W4Ag (space group I4/mmm) by DFT (LDA) (remark: doubtful: it includes the strain energy of another functional's geometry) -> formation enthalpy 0.44 eV atom⁻¹
Sc2BiFeO6 (space group R3), neutral Bi interstitial, 40-atom cell, from the pure elements by DFT-PBE (remark: doubtful) -> energy of formation 3.76 eV
cubic indium nitride by DFT-PBE -> volume 16.3 Å^3/atom; vs observed: InN (P63mc): volume = 15.39 Å³/atom (diffraction)
SnGe4SeTe4 (space group Cm), I atom occupying a Te lattice site (site 4 of 4), 1 in 12 by DFT (r2SCAN) (remark: doubtful: it includes the strain energy of another functional's geometry) -> ΔE_sub 0.74 eV
NaLiBaCa5N2 (space group Amm2) by PET-OMAD-S (machine-learned potential) -> volume 30.2 Å^3/atom
Ta3C2N (space group R32) by DFT-PBEsol -> volume 11.1 Å^3/atom
Pt2Pd3, (100) thin film, about 8 Å thick ({211} on the underlying cubic axes), with Zn for the outermost Pd by DFT-PBE -> density of states N(E) averaged over approximately EF ± 0.2 eV 1.175 states/eV per atom
Hf4C3N (space group Pm-3m), Ta atom occupying a Hf lattice site (next to 6 C), 1 in 16 by DFT (r2SCAN) -> density of states N(E) averaged over approximately EF ± 0.4 eV 0.179 states/eV per atom
MnB2VO6 (space group R-3), Sb atom occupying a vanadium lattice site, 1 in 4 by DFT-PBE (remark: doubtful) -> ΔE_sub 3.57 eV
chalcopyrite AgInSe2 (space group I-42d), (110) surface, 6.4 Å film by PBEsol+D3(BJ)-ATM -> EA 4.39 eV
ullmannite-type PdSbS (0 0 1), 6.3 Å film by DFT-PBEsol -> density of states N(E) averaged over approximately EF ± 0.2 eV 0.533 states/eV per atom
PbGeSSe (1 0 0) (space group Pmn21), 10.2 Å film by DFT (LDA) -> calculated energy gap 0.49 eV
silver copper sulfide (AgCuS) (space group Cmcm), (1 0 0) face, 5.9 Å film by DFT-PBEsol -> average nearest-neighbor distance 2.261 angstrom, film thickness t from the outermost nuclear positions 4.484 angstrom, smallest interatomic separation 2.149 angstrom
LaTeCl (space group P4/nmm) by HSEsol -> calculated largest eigenvalue gap in the neighborhood of the Fermi level 1.204 eV, calculated E_LUMO − E_HOMO 1.204 eV
iron mononitride (FeN), (110) thin film, about 9 Å thick, with Mn for the outermost Fe by revPBE -> density of states N(E) averaged over approximately EF ± 0.2 eV 0.518 states/eV per atom
delafossite AuAlO2 (11-20) (space group R-3m), 5.8 Å film by DFT-PBE (remark: doubtful: it includes the strain energy of another functional's geometry) -> surface energy 1.35 J/m2
Ru2HgSi (1 1 0) (space group P4/mmm), 4.1 Å film by PET-OMat-S (machine-learned potential) -> surface energy 1.54 J/m2
TiPdSi2 (0 1 0) (space group Pmc21), 9.6 Å film by PET-OMat-S (machine-learned potential) -> surface energy 1.28 J/m2
Na2Li2BaSr3H12 (space group P-4m2) by r²SCAN+D3(BJ) (remark: doubtful: it includes the strain energy of another functional's geometry) -> formation enthalpy -0.53 eV atom⁻¹
Sb2STe2 (space group R3m), 2D sheet, 1 layer by PBE+D3 -> calculated energy gap 0.89 eV
HfVO4 (space group Cmmm) by DFT-PBEsol (remark: doubtful) -> density of states N(E) averaged over approximately EF ± 0.4 eV 0.436 states/eV per atom, spin polarization near EF 98.89 %
yttrium monosulfide (YS), (001) thin film, about 11 Å thick, with La for the outermost Y by DFT (LDA) -> WF 2.34 eV
Nb2WRuN3 (space group Imm2) by DFT-PBEsol -> density of states N(E) averaged over approximately EF ± 0.2 eV 0.645 states/eV per atom
BAs (space group P3m1), sheet, 2 layers by HSE06@PBE -> calculated energy gap 1.10 eV; vs observed: bulk BAs (zincblende, F-43m): band gap = 1.83 eV (single crystal, UV-Vis transmission)